Calculated properties

C11H8BrN3O in P-1
functional: r²SCAN+rVV10
average partial charge on carbon by Bader partitioning: 0.37 e
average partial charge on hydrogen by Bader partitioning: 0.14 e
average partial charge on oxygen by Bader partitioning: -1.22 e
average partial charge on nitrogen by Bader partitioning: -1.30 e
average partial charge on bromine by Bader partitioning: -0.07 e

RhLaS3 in Pnma
functional: r²SCAN with spin–orbit coupling
spin-splitting energy ΔE (VB): 0.00 meV
valence-band spin-splitting coefficient α: 0.00 eV Å
spin-orbit-induced spin splitting in the conduction band: 0.00 meV
coefficient α of the linear-in-k spin splitting in the conduction band: 0.00 eV Å

Sn2Eu5As6 in Pbam
functional: r²SCAN+rVV10
As 4s PDOS per atom integrated over occupied states: 1.5
occupied As 4s band centre relative to EF: -11.04 eV
As 4p PDOS per atom integrated over occupied states: 3.7
occupied As 4p band centre relative to EF: -2.92 eV

Bi2YO4Te in P4/mmm
functional: r²SCAN
B0: 67 GPa

Na3Dy2TmTe6 in C2/m
functional: r²SCAN+rVV10
density of states effective mass for electrons: 1.3 m_e
effective density of states in the conduction band at room temperature: 3.6e+19 per cm³
energy separation to the next conduction band: 0.33 eV
effective hole mass: 0.51 m_e
DOS effective mass m*_DOS (holes): 1.0 m_e
effective density of states for holes at room temperature: 2.7e+19 per cm³

In2Mg3Cl8 in C2/m
functional: r²SCAN+rVV10
computed bandgap energy: 3.71 eV

Co8EuP5 in Pmmn
functional: r²SCAN
shortest Co–P distance: 2.12 Å
shortest Eu–P distance: 3.02 Å

Al2Pd2La in I4/mmm
functional: r²SCAN
density of states at the Fermi energy: 0.70 per eV per atom

BiCu2Cs4As in Amm2
functional: r²SCAN+rVV10
energy above hull (E_hull): 39 meV/atom
crystal binding energy relative to isolated atoms: 2.52 eV atom⁻¹
crystal density: 5.30 g/cm3
SOC-corrected formation energy: -0.387 eV atom⁻¹

ZnPd5 in P-62m
functional: r²SCAN
ΔEf: -0.21 eV atom⁻¹

Sr3MgOs2O9 in P-3m1, 189Os Mössbauer spectrum
functional: r²SCAN
Os Mössbauer isomer shift with respect to the ¹⁸⁹Ir source: -0.11 mm/s

Y3Se2S in Immm
functional: r²SCAN
C11: 135 GPa
C12: 28.2 GPa
C13: 89.6 GPa
C22: 215 GPa
C23: 32.7 GPa
C33: 132 GPa

Hf4NiPt3 in Pm
functional: r²SCAN
average partial charge on hafnium by Bader partitioning: 1.75 e
average partial charge on nickel by Bader partitioning: -1.19 e
average partial charge on platinum by Bader partitioning: -1.94 e

ordered BaMgSn0.5Si0.5 in P4mm
functional: r²SCAN
interband ε2 at 3 eV: 16
interband ε2 at 5 eV: 4.7

PuTl3Rb3Br8 in R-3m
functional: r²SCAN+U
computed Eg (direct): 0.40 eV
bandgap calculated with spin–orbit coupling (SOC): 0.00 eV

ordered Rb0.5Li0.5AlCl4 in R-3
functional: r²SCAN+rVV10 shifted to the HSE06 gap
ordinary index no at 589 nm (E ⊥ c): 1.69
c-axis refractive index at 589 nm: 1.68

GaBa in Pnma
functional: r²SCAN
density of states at the Fermi energy: 0.42 per eV per atom

C4H4BrCu3N6 in P-1
functional: r²SCAN+rVV10
ΔEf: 0.00 eV atom⁻¹

Zr2NiPdCu2Ga2 in P-4m2
functional: r²SCAN
zz component of the Ga electric-field-gradient tensor in its principal axis system: 0.82 ×10²¹ V/m²
asymmetry parameter η of the Ga EFG tensor: 0.33
magnitude of the Ga quadrupole coupling constant: 3.41 MHz
highest-frequency Ga NQR line: 1.73 MHz

C32H26Mn2N4O10 in P-1
functional: r²SCAN+rVV10
me*: 4.80 m_e

Al12Rh4Sr3 in P63/mmc
functional: r²SCAN
reflectivity for light of wavelength 450 nm: 52 %
reflectivity for light of wavelength 550 nm: 47 %
reflectivity for light of wavelength 633 nm: 43 %
reflectivity for light of wavelength 650 nm: 43 %

Bi2Sn3Sb6 in R-3m
functional: HSE06
bandgap calculated with spin–orbit coupling (SOC): 0.00 eV

Co2Mn3Sn(PO4)6 in P1
functional: r²SCAN+U
hole mass mh at 17 degrees from [011]: 2.7 m_e
hole mass mh at 15 degrees from [11−1]: 3.3 m_e
hole mass mh at 24 degrees from [101]: 4.9 m_e

ordered BaMgGe0.5Si0.5 in P4mm
functional: r²SCAN
magnitude of the Ge quadrupole coupling constant: 12.7 MHz
highest-frequency Ge NQR line: 2.11 MHz
zz component of the Si electric-field-gradient tensor in its principal axis system: 0.79 ×10²¹ V/m²
asymmetry parameter η of the Si EFG tensor: 0.00

Ti8BiO7 in Cmmm
functional: r²SCAN
zz component of the Bi electric-field-gradient tensor in its principal axis system: 56.9 ×10²¹ V/m²
asymmetry parameter η of the Bi EFG tensor: 0.10
magnitude of the Bi quadrupole coupling constant: 581 MHz
highest-frequency Bi NQR line: 96.7 MHz

AlMg2Si in P21/m
functional: r²SCAN
mean imaginary dielectric constant ε₂ due to interband transitions at wavelengths of 800 to 2500 nm: 32

LaIrCuGa5 in Imm2
functional: r²SCAN
magnitude of the Cu quadrupole coupling constant: 7.17 MHz
highest-frequency Cu NQR line: 4.04 MHz

TaZn2 in Fd-3m
functional: r²SCAN
Re εr at 633 nm wavelength: 0.27
imaginary relative permittivity (2nk) at 633 nm: 18

orthopyroxene MgGeO3
functional: HSE06
computed bandgap energy: 4.99 eV
measured: optical gap 5.68 eV (polycrystal, 295 K, diffuse reflectance)

TlRb2Ge2Cl7 in C2/m
functional: r²SCAN+rVV10
me*: 0.41 m_e

PdRhSrSb2 in P4/nmm
functional: r²SCAN
density of states at the Fermi energy: 0.55 per eV per atom

MgGa2S4 in R-3m
functional: HSE06
computed bandgap energy: 2.29 eV